First-principles data

We ran PBEsol on TlGaBi2 (space group #115) and found that its volume is 27.7 Å³ per atom.
When PrDy3CoS7 (space group Cm) is calculated with PBE, the volume is 22.4 Å³ per atom.
We ran SevenNet-0 (machine-learned potential) on calcite CaCO3 (space group R-3c) and found that its volume is 12.7 Å³ per atom. Measurements on it find a volume of 12.29 Å³/atom (298 K, diffraction).
We ran rVV10 on Zr4S2Se3Te3 (space group #156) and found that its volume is 27.2 Å³ per atom.
We ran SevenNet-l3i5 (machine-learned potential) on ordered InP0.5As0.5 (space group #6) (+0.5% (001) biaxial strain) and found that its volume is 28.2 Å³ per atom.
We ran PBE on YLuSi2O7 (space group #5) and found that its volume is 13.1 Å³ per atom.
We ran PET-OMat-S (machine-learned potential) on Na2Mn3VO8 (space group #166) and found that its volume is 11.8 Å³ per atom.
When GaAl2PAs2 (space group I-4m2) is calculated with GFN1-xTB (tight binding), the volume is 22.2 Å³ per atom.
We ran PET-OMat-S (machine-learned potential) on Sn5SiGe6 (space group #156) and found that its volume is 28.7 Å³ per atom.
When Fe3CoPd4Ni4 (space group #25) (+0.8% (001) biaxial strain) is calculated with PBEsol, the volume is 12.3 Å³ per atom.
When In2GaP2Sb (space group #156) is calculated with LDA, the volume is 26.1 Å³ per atom.
We ran PBEsol on ordered W0.25Mo0.75 (space group #10) and found that its volume is 15.4 Å³ per atom.
We ran LDA on HfSnSe4 (space group #164) (at 6 GPa) and found that its volume is 21.5 Å³ per atom.
When Ta4Si3Ge (space group Pmmm) (at 10 GPa) is calculated with PBEsol, the volume is 14.9 Å³ per atom.
We ran PBE+D3(BJ) on NbMo3S8 (space group #187) (-1.5% (0001) biaxial strain) and found that its volume is 17.1 Å³ per atom.
When Cs2TiPCl (space group #187) is calculated with PBEsol, the volume is 35.8 Å³ per atom.
We ran PBE on CdMn3Te4 (space group #160) (+1.6% (0001) biaxial strain) and found that its volume is 33.9 Å³ per atom.
When ordered Sn0.25Ge0.75Te (space group #65) is calculated with PBE, the volume is 28.3 Å³ per atom.
When LiNi2BiO4 (space group #12) is calculated with PBE+U, the volume is 13.4 Å³ per atom.
We ran PBE on ZrCo4Ga4Al4 (space group I4/mmm) and found that its volume is 13.9 Å³ per atom.
When Pb4Sn3S5Se2 (space group R3m) (-2% biaxial strain in the (0001) plane) is calculated with PET-MAD-S 1.6 (machine-learned potential), the volume is 26.2 Å³ per atom.
We ran PBEsol on CuAuO2 (space group #166) and found that its volume is 14.0 Å³ per atom.
We ran PET-OMAD-S (machine-learned potential) on ordered Al0.5Ga1.5O3 (space group #146) (+0.8% (10-10) biaxial strain) and found that its volume is 9.5 Å³ per atom.
When ordered Hg0.25Zn0.75Te (space group #156) is calculated with PET-OMat-S+D3(BJ) (machine-learned potential), the volume is 29.9 Å³ per atom.